compound, symmetry, system, functional, remark, cell volume per atom [Å³ per atom], experimental value
Sc3Ni2Zn, P4/mmm, -, HISS, -, 16.6, -
LaZn₄, I4/mmm, -, vdW-DF-C09, -, 17.8, "LaZn4 (Cmcm): volume 20.01 Å³/atom (296 K, diffraction)"
BCoPtY₂, P4/mmm, -, PBEsol, -, 17.9, -
Ir₁₀MoTa, C2/m, -, r2SCAN+rVV10, -, 14.4, -
As₂Ca₂GePd₄Si, Amm2, -, HSE06, -, 18.4, -
CsCl-type RuSc, -, -, PBEsol, -, 15.9, volume 16.43 Å³/atom (diffraction)
MoO₈V₂, Cmm2, -2% (001) biaxial strain, r2SCAN, doubtful: two programs disagree under PBEsol, 13.3, unstrained MoO8V2 (Cmm2): volume 13.18 Å³/atom (diffraction)
ordered Ga₀.₂Al₀.₈N, I4/m, uniaxially strained by +0.5% along [001], PET-OMAD-S (machine-learned potential), -, 8.5, -
GaNaO₄Zn₂, I4̄2m, -1% (110) biaxial strain, CHGNet 0.3.0 (machine-learned potential), -, 12.7, -
silver gallium telluride, C2, -, r2SCAN+D3(BJ)-ATM, -, 30.3, AgGaTe2 (I-42d): volume 29.51 Å³/atom (diffraction)
ordered Ge₀.₅Si₀.₅O₂, P222₁, -, MS1, -, 15.5, -
Bi₄HgSn₂Zn, I4̄, -, LDA, -, 34.5, -